Sr3Si2As4 (C2/c): calculated and measured properties

### Volume
| source | value | notes |
|---|---|---|
| PBE | 27.5 Å³/atom | calculated |
| PBEsol | 26.29 Å³/atom | calculated |
| r2SCAN | 27.12 Å³/atom | calculated |
| PET-OMat-S+D3(BJ) (machine-learned potential) | 26.38 Å³/atom | calculated |
| HSE06 | 27.13 Å³/atom | calculated |
| LAK | 27.94 Å³/atom | calculated |
| SevenNet-l3i5 (machine-learned potential) | 27.59 Å³/atom | calculated |
| r²SCAN+rVV10 | 26.73 Å³/atom | calculated |
| measured | 26.78 Å³/atom | diffraction |